DFT results

At the PBE level, parkerite (Ni3Bi2S2) shows a formation energy of -0.30 eV per atom.
At the r²SCAN level, Ag2PdAl (F-43m, #216) shows a formation energy of -0.27 eV per atom.
According to PBE+D3(BJ), CdIn2SnO6 (P-6m2, #187) has a formation energy of -1.36 eV per atom.
At the SevenNet-0 (machine-learned potential) level, Fe2Co4InSi (R-3m, #166) shows a formation energy of -0.20 eV per atom.
According to PBE, Si2N2O (Imm2, #44) has a formation energy of -1.57 eV per atom. In the lab, Si2N2O (Cmc21) shows a formation enthalpy of -888 kJ/mol, or -1.84 eV/atom (powder, 298.15 K, Knudsen-cell mass spectrometry).
According to MACE-MPA-0 (machine-learned potential), MgZn3O4 (Pmm2) has a formation energy of -1.87 eV per atom.
According to PBE, Al4P3Sb (Amm2, #38) has a formation energy of -0.45 eV per atom.
At the PBE level, TiSiC2 (P3m1) (remark: doubtful: it includes the strain energy of another functional's geometry) shows a formation energy of -0.15 eV per atom.